Computed values

Within DFT (PBEsol), Y3Al [#221] is found to have a mass density of 4.66 g cm⁻³ and a total DOS at the Fermi energy of 1.26 per eV per atom. NbPdSn [#216] (wavelength: 633, thickness: 10) was studied in DFT (PBEsol), where its yellowness (b*) equals 4, its C* value in CIELAB colour space equals 5, its solar absorptivity of a planar surface equals 49 %, its T_vis (daylight, 10 nm thick film) equals 11 %, its hyperbolic window width ΔE equals 0.00 eV and its difference in %R between polarizations (λ = 633 nm) equals 0 points. α-zinc chloride was studied in rev-vdW-DF2, where its V/N equals 24.6 Å3/atom. Experimentally, ZnCl2 (P21/c) has a volume of 25.10 Å³/atom (diffraction). Within DFT (r2SCAN), Ni4H5 [#166] is found to have a mass density of 7.39 g cm⁻³, a decomposition energy ΔEd (compound minus competing phases) of 32 meV/atom, a cohesive energy (E_coh) of 3.35 eV atom⁻¹ and a total DOS at the Fermi energy of 0.31 per eV per atom. Within DFT (r2SCAN), ThCo2B2N [#139] is found to have an unscreened plasma frequency ωp from the r²SCAN functional of 4.50 eV, a r2SCAN resistivity of a square wire of width 8 nm at 300 K of 29.5 μΩ cm, a phonon contribution to the resistivity at 77 K (Ziman formula, r2SCAN meta-GGA) of 2.39 μΩ cm, a phonon-limited TCR at 300 K of 0.43 % per K, a Drude relaxation time at 300 K (r2SCAN) of 10.7 fs and a resistivity ratio of the least conductive to the most conductive direction at the r2SCAN level of 1.27. Within r²SCAN+rVV10, β-LiAsSe2 is found to have a min ω_opt(Γ) of 67 cm-1 and a frequency of the highest optical mode at the Γ point (LO–TO splitting included) of 301 cm-1. Within r²SCAN+rVV10, LaGaSe2 [#166] is found to have a static relative permittivity of 29.6. Within PBEsol, with the gap widened to HSE06's, NaZnP [#216] (carriers: holes) is found to have an electronic part of the relative permittivity after widening the bandgap to that of HSE06 of 8.8 and a total (electronic + ionic) dielectric constant with the gap shifted to that of HSE06 of 14.9. Within hybrid DFT (HSE06), KAgSc2O4 [#164] is found to have a calculated direct band gap of 4.38 eV. kesterite-type CZTS was studied in r²SCAN with independent particles and HSE06's gap, where its absorption coefficient at 1550 nm equals 0.00 per μm. KBa3Bi4O12 [#166] was studied in DFT (r2SCAN), where its formation energy per atom equals -1.82 eV atom⁻¹. Within DFT (PBEsol), cadmium germanium phosphide chalcopyrite is found to have a relative increase in κL of the isotopically pure crystal over natural abundance at 300 K in PBEsol of 3.9 %.